beta-HGaO2 (space group Pmn21), at 10 GPa / DFT-PBE / lattice constant a 2.959 Å / lattice constant b 4.284 Å / lattice constant c 4.879 Å / density 5.516 g/cm³ / mean distance to the nearest neighbour 1.372 Å / mean distance from the Ga site to its 6 nearest neighbours 1.997 Å; vs expt.: HGaO2 (orthorhombic, Pnma) at ambient pressure: density 5.23 g/cm³ (298 K)
AsB2N (space group Cmm2, #35) / rSCAN / calculated smallest direct gap 0.499 eV
Na2MnV3O8 (space group R3c) / DFT (r2SCAN) / net moment 0.57 μB/atom
AuBiS2 (gold bismuth sulfide) (space group P-6m2, #187) / hybrid DFT (HSE06) / calculated band gap 1.35 eV
LaSn2Pb intermetallic (space group P4/mmm, #123) / DFT-PBE / volume 28.9 Å³/atom
B4N7Sb3 (space group Cm, #8), P = 2 GPa / vdW-DF-C09 / calculated band gap 0.00 eV
OSb2Si2 (space group Cmc2_1, #36) / HSE06@PBE (remark: doubtful: the step to a band edge, which was taken from another method's bands, may not hold here) / calculated smallest direct gap 0.674 eV
NbS2Se6W3 (space group Cm, #8), +0.8% (001) biaxial strain / PBE+D3(BJ) / energy relative to the unstrained cell 0.985 meV/atom / mean in-plane stress, positive in tension 1.023 GPa
Ga3O4 (gallium oxide) (space group Fd-3m, #227), [001] axis strained uniaxially by +0.8% / GFN1-xTB (tight binding) / energy relative to the unstrained cell 0.263 meV/atom / uniaxial stress, positive in tension 0.925 GPa
In2GaSb3 (indium gallium antimonide) (space group Cc, #9) / DFT-PBE / lowest optical phonon at the zone centre (negative if imaginary) 32.57 cm⁻¹
SnGeTe2 (space group Cm) / DFT (LDA) / lowest optical phonon at the zone centre (negative if imaginary) 39.73 cm⁻¹
Pb2BiTaO6 (lead bismuth tantalum oxide) (space group Amm2, #38) / DFT-PBE / hole mass (harmonic mean over directions) 0.670 m_e
C2N3Nb4Zr (space group R-3m, #166) / PET-MAD-S 1.6 (machine-learned potential) / elastic constant C44 155.7 GPa
CsNaPb2Br6 (cesium sodium lead bromide) (space group P4/mmm, #123) / DFT-PBE (remark: doubtful; without LO-TO splitting) / top optical phonon 291 cm-1
TlAsF6 (space group R-3) / DFT (r2SCAN) / density 5.386 g/cm³ / mean distance to the nearest neighbour 1.896 Å / lattice constant a 7.471 Å / lattice constant c 7.526 Å / mean distance from the Tl site to its 12 nearest neighbours 3.032 Å; vs expt.: a = 7.508, c = 7.674 Å (single crystal, 200 K, single-crystal X-ray diffraction)
W2MoSi6 (space group C222) / DFT (LDA) / lattice constant a 4.561 Å / lattice constant b 7.907 Å / lattice constant c 6.568 Å / density 8.862 g/cm³ / mean distance to the nearest neighbour 2.547 Å / shortest distance from Si to its first shell of neighbours 2.541 Å
SnPtS4 (tin platinum sulfide) (space group P-3m1, #164), +1% (0001) biaxial strain / GW (G₀W₀@PBE) / calculated smallest direct gap 1.861 eV
ordered Ba0.5Sr0.5F2 (space group P4/nmm, #129) / PET-MAD-S 1.6 (machine-learned potential) / elastic constant C44 31.10 GPa / Poisson's ratio (Hill average) 0.297 / longitudinal speed of sound in a polycrystal 4.824 km/s / transverse speed of sound in a polycrystal 2.590 km/s / elastic Debye temperature 328.9 K
tetragonal InTe (space group I4/mcm), at 2 GPa / DFT-PBE / lattice constant a 8.316 Å / lattice constant c 7.122 Å / density 6.539 g/cm³ / mean distance to the nearest neighbour 3.014 Å / shortest distance from Te to its first shell of neighbours 2.849 Å / longest distance from Te to its first shell of neighbours 2.849 Å; vs expt.: InTe (TlSe type, tetragonal, I4/mcm) at ambient pressure: a = 8.437, c = 7.139 Å; InTe (tetragonal, I4/mcm) at ambient pressure: density 6.29 g/cm³
Au2As2S3TeSe2 (space group Cm) / PET-OMAD-S (machine-learned potential) / volume 25.2 Å³/atom
YIn2AlN4 (yttrium indium aluminum nitride) (space group I4/mmm, #139), P = 2 GPa / DFT-PBE / lowest optical phonon at the zone centre (negative if imaginary) -292.4 cm⁻¹
C5Si4Ti (space group R3m, #160) / DFT (LDA) (remark: without LO-TO splitting) / top optical phonon 897 cm-1
Ga2AlNAs2 (space group Cm) / PET-OMat-S (machine-learned potential) / bulk modulus 81 GPa
Ti4Pt3NiSi8 (titanium platinum nickel silicide) (space group Pm, #6) / PET-OMat-S (machine-learned potential) / shear modulus (Hill average) 46.21 GPa / Young's modulus (Hill average) 124.3 GPa
niobium pentoxide (Nb2O5) (space group Pmm2, #25) / DFT-PBE / hole mass (harmonic mean over directions) 1.972 m_e
Sr2CdAlBi4 intermetallic (space group I-4m2, #119), -1.5% (001) biaxial strain / DFT-PBE / volume 31.2 Å³/atom
MgCd2Te3 (magnesium cadmium telluride) (space group P3m1, #156), (0001) biaxial strain, ε∥ = +2%, ε⊥ = 0 / DFT-PBEsol / calculated band gap 0.90 eV
K4HgP2 (space group R-3m) / HSE06@PBE / calculated band gap 1.52 eV
PtCo3Si4 (platinum cobalt silicide) (space group Amm2, #38), (010) biaxial strain, ε∥ = +1.5%, ε⊥ = 0 / DFT-PBEsol / net moment 0.17 μB/atom
ordered Sc0.8In0.2N (space group I4/mmm, #139) / DFT-PBE / calculated smallest direct gap 0.199 eV
moissanite-6H (silicon carbide), initially P63mc, polymorph 2 / DFT-PBEsol (remark: without LO-TO splitting) / top optical phonon 933 cm-1; vs expt.: SiC (3-layer polytype, F-43m): highest zone-centre phonon 795 cm⁻¹ (Raman)
Ba2CuCrF8 (barium copper chromium fluoride) (space group Fmmm, #69), -1.5% (100) biaxial strain / DFT-PBE (remark: doubtful) / density of states within about 0.4 eV of the Fermi level 0.389 states/eV per atom / spin polarisation near the Fermi level 43.31 %